DFT results

When ScAlO3 perovskite [Pnma] (+2.4% biaxial strain in the (001) plane) is calculated with DFT-PBE, the volume is 9.9 Å³/atom. In experiments on unstrained ScAlO3 (Pnma), the volume is 9.30 Å³/atom (283 K, diffraction).
When PtTiS2Se2 [P-3m1, #164] ((0001)-plane biaxial strain: +3%) is calculated with DFT (LDA) (remark: doubtful), the density of states within about 0.2 eV of the Fermi level is 0.349 states/eV per atom.
We ran DFT-PBEsol on perovskite MnRbF3 ((001)-plane biaxial strain: +2%) and found that its net magnetic moment is 0.00 μB/atom.
We ran DFT-PBEsol on ordered Ge0.125Si0.875 [Amm2, #38] ((100)-plane biaxial strain: -0.5%) and found that its volume is 20.3 Å³/atom.